LC-ωPBE predicts that Rb2VF4 (#139) (+0.5% (001) biaxial strain) has an atomic volume of 18 Å3/atom. SevenNet-0 (machine-learned potential) gives Cd3Se2Te (#44) an atomic volume of 32 Å3/atom. PBEsol gives Ti3Mo (#65) an atomic volume of 16 Å3/atom. PBEsol predicts that w-boron nitride (#186) (-0.5% (11-20) biaxial strain) has an atomic volume of 6 Å3/atom. Experimentally, unstrained BN (F-43m) has a volume of 5.91 Å³/atom (diffraction). r²SCAN predicts that Rh2PdZn3 (#123) (-0.5% (100) biaxial strain) has an atomic volume of 13 Å3/atom. LDA predicts that ScAuO3 (#65) has an atomic volume of 12 Å3/atom. HSEsol+SOC predicts that barium diazide (#11) has an atomic volume of 16 Å3/atom. LDA gives TaSi2C3 (#186) an atomic volume of 11 Å3/atom. r²SCAN-L predicts that L10 VPt has an atomic volume of 14 Å3/atom. Experiment gives it a volume of 14.08 Å³/atom (diffraction). LDA predicts that BaYZn (#123) has an atomic volume of 30 Å3/atom. PBEsol gives In3AlN2Sb2 (#8) an atomic volume of 22 Å3/atom. SCAN predicts that Ti2CuPdGa2 (P-6m2) has an atomic volume of 15 Å3/atom. HSE06 gives YHf2N3 (P-3m1) an atomic volume of 12 Å3/atom. Stillinger-Weber (force field) gives CdHgSe2 (#8) an atomic volume of 28 Å3/atom. PET-OMAD-S (machine-learned potential) gives ilmenite CdSnO3 (R-3) an atomic volume of 13 Å3/atom. PBEsol predicts that NbRuCu (#194) has an atomic volume of 14 Å3/atom. HSE06+D3(BJ) predicts that ZrTe (P4/nmm) (-2.4% biaxial strain in the (001) plane) has an atomic volume of 22 Å3/atom. Experiment gives unstrained ZrTe (P-6m2) a volume of 23.68 Å³/atom (diffraction). mBEEF predicts that CaSiAs2 (#122) has an atomic volume of 25 Å3/atom. r²SCAN+D3(BJ)-ATM gives InAl3PAs3 (#25) (-2% uniaxial strain parallel to [010]) an atomic volume of 23 Å3/atom. r²SCAN gives RbHO (#36) an atomic volume of 16 Å3/atom. LDA gives Cs2KMoF6 (#225) an atomic volume of 18 Å3/atom. PBEsol predicts that orthorhombic indium orthovanadate has an atomic volume of 14 Å3/atom. When it is measured, the volume is 13.53 Å³/atom (diffraction). SCAN+rVV10 gives Ca2CdWO6 (#146) an atomic volume of 13 Å3/atom. PET-MAD-S 1.6 (machine-learned potential) gives CaMg2SeS2 (#71) an atomic volume of 21 Å3/atom.